Simulation summary

When orthorhombic KAuO2 (Pmmm, orthorhombic) is calculated with rev-vdW-DF2, the magnetic moment per atom is 0.0 Bohr magnetons per atom. When orthorhombic Na2CaH4 (Cmmm, orthorhombic) is calculated with r²SCAN, the enthalpy of formation is -0.3 eV/atom. We ran r²SCAN on rhombohedral Sr2Cu8Ga9 (R-3m, rhombohedral) and found that its magnetic moment per atom is 0.0 Bohr magnetons per atom. We ran r²SCAN+U on tetragonal Mn3O2F2 (P-4m2, tetragonal) and found that its mass per unit volume is 4.22 g/cm³. We ran r²SCAN on NaSn2Sb2 (P-3m1) and found that its V/N is 32 Å3/atom. When half-Heusler LiCdSb is calculated with HSE, the calculated energy band gap is 1.0 eV. When monoclinic AlCrF5 (C2/c, monoclinic) is calculated with r²SCAN+rVV10 (remark: the magnetic order is undecided), the highest magnetic moment on any atom is 3.07 μB, the magnetisation μ0M is 0.57 T and the energy of the lowest non-ferromagnetic order relative to the ferromagnetic state is 0.0 meV per magnetic atom. When tetragonal NaSr2Fe2O6 (I4/mmm, tetragonal) is calculated with r²SCAN, the enthalpy of formation is -2.2 eV/atom. We ran r²SCAN+U on orthorhombic LiFeO2 (Immm, orthorhombic) and found that its magnetic moment per atom is 0.0 Bohr magnetons per atom. When cubic NiRuBe2 (Fm-3m, cubic) is calculated with r²SCAN, the incompressibility is 216 GPa. We ran r²SCAN on monoclinic Ca2NiSi2 (C2/m, monoclinic) and found that its magnetic moment per atom is 0.0 Bohr magnetons per atom. When tetragonal CaGeN2 (I-42d, tetragonal) is calculated with r²SCAN, the ion-clamped dielectric constant (r²SCAN) is 5.19. When orthorhombic Cs2MoO2Cl4 (Imm2, orthorhombic) is calculated with GGA-PBE, the enthalpy of formation is -1.8 eV/atom. We ran r²SCAN on AgSiAsS4 (P21) and found that its V/N is 23 Å3/atom. We ran r²SCAN on RbOH·H2O (Cmc21) and found that its rigidity modulus is 11 GPa and its E is 29 GPa. When tetragonal CrRhSbO6 (P42nm, tetragonal) is calculated with r²SCAN+U, the V/N is 11 Å3/atom. When FeMoO4Br (P4/nmm) is calculated with r²SCAN+U, the mass per unit volume is 3.82 g/cm³. We ran GGA-PBE on tetragonal ErBi2O4Cl (P4/mmm, tetragonal) and found that its V/N is 17 Å3/atom. As measured, ErBi2O4Cl (P4/mmm) has a volume of 16.37 Å³/atom (diffraction). When tetragonal LuRu2P2 (I4/mmm, tetragonal) is calculated with r²SCAN, the V/N is 15 Å3/atom. We ran HSE06 under pressure (with r²SCAN's cells and pressures) on Cs2NaAlSb2 (Ibam) and found that its dE_g/d(ln V) (HSE06) is -0.62 eV and its HSE06 minimum direct gap deformation potential dE_g^dir/d ln V is -0.62 eV. We ran r²SCAN+U on FeReF7 (Cm) and found that its highest magnetic moment on any atom is 3.85 μB, its magnetisation μ0M is 0.18 T and its energy of the lowest non-ferromagnetic order relative to the ferromagnetic state is -64 meV per magnetic atom. When rhombohedral Mn2Ir4ZnGa (R-3m, rhombohedral) is calculated with GGA-PBEsol, the magnetization μ_0M (PBEsol) is 0.00 T. We ran GGA-PBE on cubic MgZrF6 (Fm-3m, cubic) and found that its incompressibility is 73 GPa. When LaAuSn (P63mc) (temperature: 300) is calculated with PET-OMat, anharmonic (SCPH), on a structure that the potential relaxed and DFT didn't, the lowest static mode wavenumber in the superlattice at 300 K from SCPH using a machine-learned force field is 23 cm^-1, the static-limit frequency of the lowest-lying mode that doubles the unit cell, from SCPH at 300 K with a machine-learned force field is 24 cm^-1, the σ^A(300 K) from SCPH using an ML potential is 0.23, the F_vib(300 K, SCPH, MLIP) is -68.6 meV/atom and the lowest temperature of dynamical stability from SCPH with an MLIP is 0.0 K.